Simulation summary

[r²SCAN] Y2Sc2ZrP3 [P21/c]: calculated band gap = 0.00 eV
[r²SCAN] Ba3Ca2O5 [R-3m]: calculated band gap = 2.32 eV
[HSE] NaMgAlIrO6 [R3]: calculated band gap = 1.87 eV
[r2SCAN+rVV10] SnMoO5 [Cc]: calculated band gap = 1.67 eV
[r²SCAN] Cu2Sb-type MnAlGe: calculated band gap = 0.00 eV [measured: band gap 0 eV (metallic, no gap)]
[r2SCAN+U] CuFe2O4 [C2/m]: calculated band gap = 1.67 eV
[r²SCAN] NaTmGe [Pnma] (remark: 4f levels left out): calculated band gap = 1.02 eV
[HSE] Lu2RuO6 [P-1]: calculated band gap = 2.11 eV
[r2SCAN+rVV10] Pt2TeSe4 [P3m1]: calculated band gap = 0.00 eV
[r2SCAN+rVV10] Y2SbO5 [P-1]: calculated band gap = 2.65 eV
[HSE] BeB9O13(OH)3 [P1]: calculated band gap = 9.38 eV
[r2SCAN+rVV10] NiMnS2 [P-1]: calculated band gap = 0.19 eV
[HSE] K2Ba3Nb2Re2O13 [Cmcm]: calculated band gap = 1.07 eV
[r2SCAN+rVV10] Zn2AlO2(AsO4) [Pbcm]: calculated band gap = 2.39 eV
[r2SCAN+rVV10] Sn2(PO4)F [P-1]: calculated band gap = 3.57 eV
[HSE] Sn4O5F6 [Cmmm]: calculated band gap = 2.77 eV